1. CaAgSnF in P4/nmm, spin-paired calculation: r2SCAN meta-GGA mean atomic volume 20.7 Å^3/atom
2. Ca3SbCl3 in Pm-3m: r²SCAN+rVV10 mean atomic volume 29.6 Å^3/atom
3. BaZr(BO3)2 in P-31c: r2SCAN meta-GGA mean atomic volume 13.2 Å^3/atom; vs experiment: BaZr(BO3)2 (R3c): volume 13.07 Å³/atom (diffraction)
4. B2O3 in C2: r2SCAN meta-GGA mean atomic volume 9.7 Å^3/atom; vs experiment: B2O3 (P3121): volume 9.05 Å³/atom (diffraction)
5. Ru2HfIn in Fm-3m: r2SCAN meta-GGA mean atomic volume 16.5 Å^3/atom
6. BaFeNiAs2 in P4/nmm: DFT (PBE) mean atomic volume 20.4 Å^3/atom
7. NbNI in Pmmn: r²SCAN+rVV10 mean atomic volume 22.0 Å^3/atom
8. CsRbSn2I6 in Pm: HSEsol mean atomic volume 44.7 Å^3/atom
9. Na2NiCo2S4 in C2/m: r²SCAN+rVV10 mean atomic volume 19.0 Å^3/atom
10. Chevrel-phase YMo6S8 in R-3: r2SCAN meta-GGA mean atomic volume 18.2 Å^3/atom
11. Li4ReO5 in I4/m: r2SCAN meta-GGA mean atomic volume 8.6 Å^3/atom
12. MnCuH2 in P4/mmm: r2SCAN meta-GGA mean atomic volume 8.0 Å^3/atom